## V₄CNH₂ (P2/c)
r2SCAN results
volume per atom: 8.1 Å³ per atom

## Cs₂Ag₃InSe₄ (P4₂/nnm)
r²SCAN+rVV10 results
volume per atom: 28.2 Å³ per atom

## BaMgAsH (P31m)
PBE results
volume per atom: 22.4 Å³ per atom

## Cs₃CuCoO₄ (P1̄)
r2SCAN results
volume per atom: 23.6 Å³ per atom

## AgAuSe (Imma)
HSE06 results
volume per atom: 58.9 Å³ per atom

## NaScS₂ (I4₁/amd)
r2SCAN results
volume per atom: 19.6 Å³ per atom

## CsAuO (Cmcm)
r2SCAN results
volume per atom: 30.7 Å³ per atom
experimental value: CsAuO (I4/mmm): volume = 26.54 Å³/atom (diffraction)

## CsAgCl₃ (I4/mmm), ISPIN = 1
HSEsol results
volume per atom: 27.7 Å³ per atom
experimental value: CsAgCl3 (I4/mmm): volume = 28.23 Å³/atom (diffraction)

## Th₂GeTe₂ (R3̄m)
r²SCAN+rVV10 results
volume per atom: 34.6 Å³ per atom

## trirutile LiNbWO₆
r2SCAN results
volume per atom: 11.3 Å³ per atom
experimental value: volume = 11.29 Å³/atom (diffraction)

## Na₂CuF₄ (P2₁/c)
r2SCAN results
volume per atom: 12.0 Å³ per atom
experimental value: volume = 12.26 Å³/atom (diffraction)

## NaLi(BF4)2 (C2/m)
r2SCAN results
volume per atom: 11.2 Å³ per atom

## ReO(PO₄) (P1̄)
r2SCAN results
volume per atom: 12.6 Å³ per atom

## Ti₂Ta₃N₆ (C2/m)
r2SCAN results
volume per atom: 10.6 Å³ per atom

## CoTiNbO6 (R3), no spin
r²SCAN+U results
volume per atom: 11.1 Å³ per atom

## MnO (Cccm)
r²SCAN+U results
volume per atom: 12.2 Å³ per atom
experimental value: MnO (Fm-3m): volume = 10.97 Å³/atom (diffraction)